First-principles data

orthorhombic ordered AgInTe0.5Se1.5 (Fmm2) by MACE-MPA-0 (machine-learned potential) => K_0 39 GPa
tetragonal SnO2 (stannic oxide) (P42/nmc) by HSE06 hybrid DFT => theoretical E_g^dir 2.221 eV [experiment: SnO2 (P42/mnm): band gap 3.6 eV (bulk)]
bromellite (beryllia), +3.38% shear strain between [0001] and [11-20] by PET-OMat-S (machine-learned potential) => strain energy 3.186 meV/atom, shearing stress 4.337 GPa
HfZrC2 (R-3m), +3% biaxial strain in the (0001) plane by DFT (PBE) => N(E) within ~0.2 eV of E_F 0.149 states/eV per atom, strain energy 33.95 meV/atom, average in-plane stress (tensile positive) 13.48 GPa
tetragonal Nb4CN2 (I4/mmm), -0.75% biaxial strain in the (001) plane by r2SCAN meta-GGA => N(E) within ~0.2 eV of E_F 0.436 states/eV per atom, strain energy 2.941 meV/atom, average in-plane stress (tensile positive) -5.023 GPa
trigonal PbSnGe2 (P3m1) by PET-OMat-S (machine-learned potential) => ΔH_f 0.15 eV per atom
CrCl3 (chromium trichloride), free-standing 2D crystal by MS2 => largest on-site spin moment 2.694 μ_B
tetragonal BiSc2InN4 (P4/mmm) by DFT (PBEsol) => second-order elastic constant C33 292.5 GPa, second-order elastic constant C44 84.15 GPa
hexagonal BaLa3P3S (P-6m2), on the lattice of BaLa3As3S by DFT (PBE) => average nearest-neighbour interatomic distance 2.994 angstrom, mean radius of the first coordination shell around the phosphorus site 3.007 angstrom
tetragonal Ru4Co3Ni (P4/mmm) by DFT (PBE) => crystal density 10.62 g/cm3, average nearest-neighbour interatomic distance 2.535 angstrom, lattice parameter a 3.030 angstrom, lattice constant c 10.89 angstrom, mean distance between the ruthenium site and the 8 closest atoms 2.539 angstrom
monoclinic ordered PtNiGe0.5Si1.5 (Pm) by WC => N(E) within ~0.2 eV of E_F 0.254 states/eV per atom
Cu2O (Pn-3m), +6.75% shear strain between [001] and [110] by HSE06+D3(BJ) => theoretical E_g^dir 2.038 eV [experiment: unstrained Cu2O (Pn-3m): band gap 2.1 eV (298 K)]
monoclinic SnGeSb2Te5 (Cm), +2% uniaxial strain along [001], other dimensions held by r2SCAN meta-GGA => strain energy 1.336 meV/atom, stress along the uniaxial loading direction (positive for tension) 0.660 GPa
R8 germanium, +1.6% biaxial strain in the (0001) plane by MACE-MPA-0 (machine-learned potential) => strain energy 3.249 meV/atom, average in-plane stress (tensile positive) 1.448 GPa
BaAlBO3F2 (P-62c) by DFT (PBEsol) (remark: doubtful) => hole effective mass (harmonic mean over directions) 4.406 m_e
orthorhombic HfVTi2O8 (Pmm2) by r2SCAN meta-GGA (remark: doubtful) => largest on-site spin moment 0.856 μ_B
wurtzite tin carbide, -0.75% biaxial strain in the (0001) plane by GLLB-SC => hole effective mass (harmonic mean over directions) 0.187 m_e
monoclinic Li4NiPdAs4 (C2/m), +0.5% biaxial strain in the (001) plane by DFT (PBEsol) => distance from nickel to the furthest atom in its first coordination sphere 2.756 angstrom, strain along the (001) plane normal -0.209 %
rhombohedral ordered CoGe0.25Si0.75 (R3), -3.6% biaxial strain in the (10-10) plane, other dimensions held by DFT (PBEsol) => average nearest-neighbour interatomic distance 2.264 angstrom, minimum first-shell distance around Si 2.253 angstrom, distance from silicon to the furthest atom in its first coordination sphere 2.732 angstrom
AuInMn3O8 (Cm) by vdW-DF-cx => largest on-site spin moment 2.761 μ_B
tetragonal KCuMoN2 (P-4m2) by DFT (PBEsol) => crystal density 4.659 g/cm3, average nearest-neighbour interatomic distance 2.187 angstrom, lattice parameter a 3.616 angstrom, lattice constant c 6.177 angstrom, mean distance between the molybdenum site and the 4 closest atoms 2.028 angstrom
SC16 GaAs (Pa-3), +3% biaxial strain in the (111) plane by Tersoff (force field) => mean atomic volume 21.2 Å³ per atom [experiment: unstrained GaAs (F-43m): volume 22.59 Å³/atom (diffraction)]
monoclinic CrAlB3 (Cm), -1% biaxial strain in the (001) plane by DFT (PBEsol) => strain energy 3.151 meV/atom, average in-plane stress (tensile positive) -5.574 GPa
monoclinic K4AgAlSn2 (C2/m) by PET-OMAD-S (machine-learned potential) => mean atomic volume 34.3 Å³ per atom